crystal; space group; method; remark; formation energy from the elements [eV per atom]; observed
intermetallic Ir3Pd; Pm-3m, No. 221; PET-OMat-S (machine-learned potential); -; 0.17; -
cadmium manganese selenide CdMn5Se6; C2/m, No. 12; LAK; "not the ground state; doubtful: it includes the strain energy of another functional's geometry"; -0.78; -
HfSi5N8; I-4, No. 82; GGA-PBEsol; doubtful: it includes the strain energy of another functional's geometry; -1.05; -
BaSrZrHfO6; Pmmm, No. 47; GGA-PBEsol; -; -3.43; -
Pb3Si4Ge7; Cm, No. 8; PET-OMat-S (machine-learned potential); -; 0.19; -
GaAl2BN4; Cm, No. 8; PET-OMat-S (machine-learned potential); -; -0.94; -
cadmium beryllium sulfide CdBe4S5; R3m, No. 160; PET-OMAD-S (machine-learned potential); -; -0.93; -
Zn2PI; P3m1, No. 156; r2SCAN+D3(BJ); doubtful: it includes the strain energy of another functional's geometry; -0.43; -
Sr2RuNbO6; P4/mmm; GGA-PBEsol; -; -2.52; -
yttrium scandium indium nitride YScInN3; C2/m, No. 12; optB88-vdW; doubtful: it includes the strain energy of another functional's geometry; -1.50; -
AgSiF6; P-1; GGA-PBEsol; -; -2.35; -
zinc rhodate spinel; -; GGA-PBEsol; -; -0.97; -
intermetallic KBi2; Fd-3m, No. 227; AM05+SOC; doubtful: it includes the strain energy of another functional's geometry; -0.31; -
rubidium tantalum niobium oxide Rb2TaNbO6; Fm-3m, No. 225; rSCAN; -; -2.74; -
eta-AuSn4; Ccce, No. 68; GGA-PBEsol; -; -0.13; AuSn4 (Aea2): formation enthalpy = -39.5 kJ/mol (by solution calorimetry)
ordered ZrSe0.5Te1.5; P3m1, No. 156; LAK; doubtful: it includes the strain energy of another functional's geometry; -0.90; -